Calculated properties

HSE06+D3(BJ) predicts that 1T-tantalum(IV) selenide has a theoretical band gap of 0.00 eV. When TaSe2 (P63/mmc) is measured, the band gap is 0 eV (a metal, no gap).
r2SCAN predicts that zinc telluride (R3m, rhombohedral) has a volume per atom of 28.6 Å3/atom. In the lab, ZnTe (F-43m) shows a volume of 28.22 Å³/atom (diffraction).
r2SCAN predicts that Mg5S3SeTe (Imm2, orthorhombic) (pressurized to 1 GPa) has a volume per atom of 24.9 Å3/atom.
HSE06 predicts that CaGeTe2 (C2/m, monoclinic) has a theoretical band gap of 2.10 eV.
PBEsol predicts that Al5C3N (P6_3mc, hexagonal) (-2% isotropic strain within the (0001) plane) has a static k value of 14.5.
PBEsol predicts that Fe2MnNi3 (P2/m, monoclinic) has an incompressibility of 175 GPa.
PBEsol predicts that La2Rh (Fm-3m, cubic) has a volume per atom of 28.2 Å3/atom.
r2SCAN gives tantalum(III) nitride (Pm-3m, cubic) a volume per atom of 12.6 Å3/atom. In experiments on TaN (P6/mmm), the volume is 11.28 Å³/atom (diffraction).
HSE06 predicts that CGeTiZr (P-6m2, hexagonal) has a density of states within about 0.2 eV of the Fermi energy of 0.269 states/eV per atom.
HSE06 gives Sr4GeSe5 (I4) (on the lattice of Ca4GeSe5) a theoretical band gap of 2.44 eV.
r2SCAN gives BaN2Sn (P4/nmm, tetragonal) (cell parameters taken from BaTiN2) an avg. NN distance r_NN of 2.150 angstrom and an average distance from the Sn site to the atoms in its nearest-neighbour shell of 1.981 angstrom.
N12 predicts that face-centered cubic gold (-1.5% isotropic strain within the (111) plane) has a volume per atom of 17.2 Å3/atom. In the lab, unstrained Au (Fm-3m) shows a volume of 16.96 Å³/atom (diffraction).